When AgZn2AlSeS3 [Cm] is calculated with HSE06, the theoretical energy band gap is 2.86 eV.
When BaEu4Y [P4/mmm] is calculated with HSE06 (remark: doubtful: it relaxed to a cell whose proportions differ from the given one's by over 8%), the DOS within ~0.2 eV of EF is 0.994 states/eV per atom, the spin polarisation near the Fermi level is 14.74 % and the maximum site-projected spin moment is 7.237 Bohr magnetons.
We ran PBEsol on Zr3TiV2C6 [P3m1] and found that its formation energy is -0.70 eV/atom.
We ran r2SCAN on Ti4Ni4In2BiSb [I-4] (-0.5% biaxial strain parallel to (001)) and found that its min. optical phonon freq. at Γ (imag. as negative) is 91.03 cm⁻¹.
Measurements on CuI (F-43m) at ambient pressure find a volume of 27.74 Å³/atom (diffraction). We ran PBEsol on gamma-CuI [F-43m] (at 0.5 GPa) and found that its V/N is 25.9 A^3/atom.
When AgPd [P3m1] is calculated with r2SCAN, the V/N is 16.0 A^3/atom.
We ran rev-vdW-DF2 on AlSi2HS [P3m1] (cell parameters taken from GaSi2HS) and found that its theoretical energy band gap is 1.24 eV.
When Sc3Se2S2 [C2/m] (+2% biaxial strain in the (001) plane) is calculated with r2SCAN, the DOS within ~0.2 eV of EF is 0.311 states/eV per atom, the strain energy per atom is 7.946 meV per atom and the average of the two in-plane principal stresses (tension taken as positive) is 2.861 GPa.
We ran GFN1-xTB (tight binding) on Si11C [P3m1] and found that its min. optical phonon freq. at Γ (imag. as negative) is -58.69 cm⁻¹.
When Ti3Pd3GeSi2 [P-62m] is calculated with PBEsol (remark: without LO-TO splitting), the highest Γ-point phonon frequency is 381 cm⁻¹.
We ran MACE-MPA-0 (machine-learned potential) on SrNiGaGe2 [I4mm] and found that its stiffness matrix element C44 is 40.74 GPa, its Poisson's ratio (Hill) is 0.269, its isotropic aggregate VP is 4.371 km/s, its polycrystalline shear wave velocity is 2.459 km/s and its θD from elastic constants is 302.3 K.
We ran r²SCAN+D3(BJ) on Mg2CdI6 [C2/m] and found that its electron effective mass is 0.78 m_e.
We ran PBEsol on NbZr5C6 [P-3m1] and found that its min. optical phonon freq. at Γ (imag. as negative) is 96.35 cm⁻¹.
We ran r2SCAN on NaAuI2 [P63/mmc] (remark: doubtful) and found that its hole effective mass (harmonic mean over directions) is 1.329 m_e.
We ran HSE06+D3(BJ) on ZrSnPtS6 [P3m1] ([11-20]–[1-100] shear strain: +0.75%) and found that its theoretical energy band gap is 1.02 eV.
When MgHg4S3Te2 [I-4m2] is calculated with PET-OMat-S (machine-learned potential) (remark: without LO-TO splitting), the highest Γ-point phonon frequency is 279 cm⁻¹.
We ran r2SCAN on Ag2HgSiO4 [Pmn2_1] and found that its V/N is 14.3 A^3/atom.
We ran r2SCAN on Ni3CuAl2 [P3m1] and found that its DOS within ~0.2 eV of EF is 0.797 states/eV per atom, its spin polarisation near the Fermi level is -36.76 % and its maximum site-projected spin moment is 0.677 Bohr magnetons.
When TaNb3Mo4 [Pmmm] (uniaxial [010] strain of +0.8%) is calculated with PET-OMat-S (machine-learned potential), the min. optical phonon freq. at Γ (imag. as negative) is 86.10 cm⁻¹.
We ran LDA on Ca3Al2Te6 [R3] (-3% biaxial strain in the (0001) plane, other dimensions held) and found that its theoretical energy band gap is 1.21 eV.
When Hg7S2Te5 [R3m] is calculated with r2SCAN, the mass density is 7.638 g/cm³, the mean nearest-neighbour (NN) spacing is 2.724 Å, the cell parameter a is 4.523 Å, the cell length c is 77.53 Å and the mean bond length between the Hg site and its 4 nearest neighbours is 2.773 Å.
We ran vdW-DF-C09 on SrCaSb [I4/mmm] (external pressure of 2 GPa) and found that its min. optical phonon freq. at Γ (imag. as negative) is 63.65 cm⁻¹.
We ran DD-r²SCANH+SOC on Pb3Bi2S6 [R-3m] and found that its theoretical energy band gap is 0.67 eV.
When LiSr2CuBi2 [P-6m2] is calculated with HSE06, the theoretical Eg^dir is 0.416 eV and the hole effective mass (harmonic mean over directions) is 0.066 m_e.